C10H10Cl2HgN6O2 (P-1): calculated and measured properties

Volume. Measurements give 11.54 Å³/atom (298 K, diffraction). Calculations give 11.45 Å³/atom with optPBE-vdW, 11.18 Å³/atom with HSE06+D3(BJ), 11.03 Å³/atom with r²SCAN+D3(BJ)-ATM, 10.69 Å³/atom with r²SCAN+rVV10, 11.31 Å³/atom with HSE06+D3, 10.73 Å³/atom with r²SCAN+rVV10+SOC, 10.73 Å³/atom with vdW-DF-cx, 10.91 Å³/atom with rVV10, 10.45 Å³/atom with PET-OMAD-S+D3(BJ) (machine-learned potential) and 10.89 Å³/atom with r²SCAN+D3(BJ).